Calculated properties

r2SCAN meta-GGA predicts that GaAlO3 (space group #62) (with the lattice vectors of ScAlO3) has an average nearest-neighbor distance of 1.926 angstrom and a ⟨d⟩ from the Ga site to its 8 NNs of 2.267 angstrom.
r2SCAN+rVV10 gives Sn2Pt2S3Se5 (space group #6) (with the lattice vectors of Ti2Pt2S3Se5) a median optical transition energy of 3.337 eV.
r2SCAN meta-GGA gives Ca3Au2Zn2Sb4 (space group #164) ((0001)-plane biaxial strain: +1.2%) a unit-cell edge length a of 4.643 angstrom, a cell parameter along the c axis of 15.44 angstrom, a ρ of 6.520 g/cm³, an average nearest-neighbor distance of 2.879 angstrom, a shortest center-to-vertex distance in the Sb coordination polyhedron of 2.691 angstrom and a first-shell Sb bond distance (max.) of 2.770 angstrom.
rev-vdW-DF2 gives PtSe5SF2 (space group P1) a formation energy of -0.45 eV per atom.
HSE06 hybrid DFT gives LaSm3N4 (space group Pm-3m) (-3.6% uniaxial strain along [110]) a largest atomic spin magnetic moment of 4.964 μB.
HSE06 hybrid DFT gives In3AlSb2As2 (space group #156) a formation energy of -0.30 eV per atom.
r2SCAN meta-GGA gives Sb4Te3 (space group R-3m) (-4.5% uniaxial strain along [11-20]) an elastic strain energy of 11.00 meV per atom and a σ_uniaxial (tensile > 0) of -2.418 GPa.
SevenNet-0 (machine-learned potential) predicts that LaCuAl (space group #187) has a formation energy of -0.36 eV per atom.
rVV10 predicts that rock salt lanthanum nitride (space group #225) (remark: doubtful: the gap is so narrow that the bands may be crossed or inverted) has a calculated lowest direct band-gap energy E_dir of 0.067 eV.
PET-OMat-S (machine-learned potential) gives Ti2Pb3 (space group #43) a formation energy of 0.16 eV per atom.
DFT (PBEsol) predicts that tetragonal copper cadmium germanium selenide ((001)-plane biaxial strain: +2%, cell clamped out of plane) (remark: doubtful) has an average in-plane stress (σxx + σyy)/2 (tensile > 0) of 2.584 GPa.
r2SCAN meta-GGA gives In6N2P3Sb (space group #6) an average volume per atom of 23.1 Å3/atom.
OFR2 gives ZrPd2PtSi4 (space group #6) an electronic density of states near the Fermi level (within about 0.2 eV) of 0.403 states/eV per atom.
DFT (PBEsol) gives AgBiF4 (space group #31) (remark: without LO-TO splitting) a highest-frequency Γ mode without LO–TO splitting of 397 cm⁻¹.
DFT (PBEsol) predicts that BAlSb2 (space group #8) has a ⟨d⟩ from the B site to its 10 NNs of 2.995 angstrom.
DFT (PBEsol) predicts that B13P2 (space group #166) has an average volume per atom of 8.9 Å3/atom.
r2SCAN-L gives Ta2W3 (space group #166) (-4.5% strain applied along the [0001] axis) an average volume per atom of 16.5 Å3/atom.
DFT-LDA predicts that RuNiCu3Al5 (space group #99) has a calculated energy gap of 0.00 eV.
HISS gives 1T-silicon ditelluride (-3% strain applied along the [11-20] axis) a calculated energy gap of 0.00 eV.
r2SCANh gives C2H6Cl5SeTa (space group #36) ((001)-plane biaxial strain: +2%) a calculated energy gap of 3.28 eV.
DFT (PBEsol) predicts that AuCu5 (space group #11) (with the lattice vectors of AuZn5) has an electronic density of states near the Fermi level (within about 0.4 eV) of 0.336 states/eV per atom.
MACE-MPA-0 (machine-learned potential) gives Hf5In11 (space group #99) a lowest zone-center optical phonon frequency (negative if imaginary) of 29.40 cm⁻¹.
r2SCAN meta-GGA gives As4Al2NSb5 (space group #6) (with the lattice vectors of In4Al2NSb5) an average nearest-neighbor distance of 2.502 angstrom and an average distance from the As site to its first coordination shell of 2.474 angstrom.
AM05 gives Co3Pt2 (space group #164) ((0001)-plane biaxial strain: +0.75%) a magnetic moment per atom of 1.09 μB/atom.
r2SCAN meta-GGA predicts that FeMnPtAu5 (space group Pmm2) has a unit-cell edge length a of 3.708 angstrom, a lattice constant b of 4.190 angstrom, a cell parameter along the c axis of 8.476 angstrom, a ρ of 16.28 g/cm³ and an average nearest-neighbor distance of 2.766 angstrom.
HSE06 hybrid DFT gives SrCu2SiS4 (space group #113) a calculated energy gap of 0.00 eV. Experiment gives SrCu2SiS4 (P3121) a band gap of 3.04 eV (powder, 295 K, diffuse reflectance).
r2SCAN meta-GGA predicts that IrBO3 (space group R-3c) has a me* of 2.10 mₑ.
r2SCAN meta-GGA gives TiS (space group P-6m2) (at 16 GPa) an electronic density of states near the Fermi level (within about 0.2 eV) of 0.139 states/eV per atom.
PET-MAD-S 1.6 (machine-learned potential) predicts that Zr4InCdC2 (space group #187) has a lowest zone-center optical phonon frequency (negative if imaginary) of 44.32 cm⁻¹.
DFT (PBEsol) gives TiCoAl2 (space group P4/mmm) a B0 of 146 GPa.
r2SCAN+rVV10 gives Sn2TiS2Se4 (space group P-3m1) a ρ of 5.098 g/cm³, an average nearest-neighbor distance of 2.619 angstrom, a unit-cell edge length a of 3.706 angstrom, a cell parameter along the c axis of 18.22 angstrom and a ⟨d⟩ from the Sn site to its 6 NNs of 2.682 angstrom.
HSE03+SOC predicts that Rh3Ni3Ru2Al8 (space group P4/mmm) (P4/mmm order with 83% unlike pairs) has a calculated energy gap of 0.00 eV.